{"compound": "SrAu2In2", "space_group": "P4/nmm", "method": "r2SCAN+SOC", "volume per atom [Å³ per atom]": 24.8, "lab value": "SrAu2In2 (Pnma): volume = 24.10 Å³/atom (273 K, diffraction)"}
{"compound": "VNbS5", "space_group": "No. 129", "method": "PBEsol", "volume per atom [Å³ per atom]": 23.4}
{"compound": "Mg4S2SeTe", "space_group": "No. 156", "system": "(0001) biaxial strain, ε = -2%", "method": "MACE-MPA-0 (machine-learned potential)", "volume per atom [Å³ per atom]": 26.3}
{"compound": "Mn3Mg4S6Se", "space_group": "No. 160", "method": "SevenNet-0 (machine-learned potential)", "volume per atom [Å³ per atom]": 23.3}
{"compound": "ZrHf2Se4Te2", "space_group": "No. 164", "system": "(0001) biaxial strain, ε = +1%", "method": "r2SCAN+D3(BJ)", "volume per atom [Å³ per atom]": 27.5}
{"compound": "MgHfZn", "space_group": "P4/nmm", "method": "PET-OMat-S (machine-learned potential)", "volume per atom [Å³ per atom]": 19.4}
{"compound": "Mo3Te4", "space_group": "No. 148", "system": "(11-20) biaxial strain, ε = -0.8%", "method": "HSE06", "volume per atom [Å³ per atom]": 25.6, "lab value": "unstrained Mo3Te4 (R-3): volume = 24.94 Å³/atom (293 K, diffraction)"}
{"compound": "RhCoZrMg", "space_group": "No. 111", "method": "HSE06", "volume per atom [Å³ per atom]": 15.3}
{"compound": "Zr4WC4", "space_group": "I4/m", "method": "HSE06", "volume per atom [Å³ per atom]": 13.5}
{"compound": "Rh2Li3", "space_group": "R-3m", "system": "at 4 GPa", "method": "BEEF-vdW", "volume per atom [Å³ per atom]": 14.2}
{"compound": "AgLaPbS2Se", "space_group": "No. 63", "method": "MACE-MPA-0 (machine-learned potential)", "volume per atom [Å³ per atom]": 26.8}
{"compound": "Hf4Ta2TiZrGe4", "space_group": "No. 25", "method": "PBEsol", "volume per atom [Å³ per atom]": 18.0}
{"compound": "NiPt2Ta", "space_group": "No. 139", "method": "PBEsol", "volume per atom [Å³ per atom]": 14.3}
{"compound": "BiScPb2O6", "space_group": "No. 148", "method": "MACE-MPA-0 (machine-learned potential)", "volume per atom [Å³ per atom]": 14.6}
{"compound": "Pt5Ir3", "space_group": "No. 123", "method": "SevenNet-l3i5 (machine-learned potential)", "volume per atom [Å³ per atom]": 15.3}
{"compound": "Ru3Te4", "space_group": "No. 166", "method": "r2SCAN+rVV10", "volume per atom [Å³ per atom]": 23.2}